First-principles data

Formula & Symmetry & System & Functional & Remark & Highest optical phonon frequency at Γ [cm^-1] & observed \\
\hline
Sn$_{2}$PbP$_{2}$ & P$\bar{4}$m2 & - & PET-MAD-S 1.6 (machine-learned potential) & without LO-TO splitting & 205 & - \\
hexagonal diamond Si & P63/mmc & +0.5% uniaxial strain along [1-100] & DFT-PBEsol & without LO-TO splitting & 502 & unstrained Si (4-layer polytype, P63/mmc): highest zone-centre phonon = 516 cm⁻¹ (powder, Raman at room temperature) \\